Crystal & Space group & System & measured & Functional & Volume [Å^3/atom] \\
\hline
K$_{2}$LaAgI$_{6}$ & P-3m1 & - & - & PBEsol & 42 \\
AgZrZn$_{2}$ & Amm2 & - & - & PET-OMAD-S (machine-learned potential) & 16 \\
cadmium orthosilicate & C2/m & - & - & SevenNet-l3i5+D3(BJ) (machine-learned potential) & 11 \\
zinc germanate & Imma & - & Zn2GeO4 (R-3): volume = 13.41 Å³/atom (diffraction) & LDA & 10 \\
CoSnF$_{6}$ & R-3 & - & volume = 13.65 Å³/atom (diffraction) & PBEsol & 14 \\
SnSi$_{2}$ & Imma & -0.75% isotropic strain within the (001) plane & - & GFN1-xTB (tight binding) & 25 \\
V$_{8}$Ir & I4/mmm & - & - & SevenNet-l3i5 (machine-learned potential) & 14 \\
rock-salt SrO & Fm-3m & - & volume = 17.01 Å³/atom (diffraction) & SCAN & 17 \\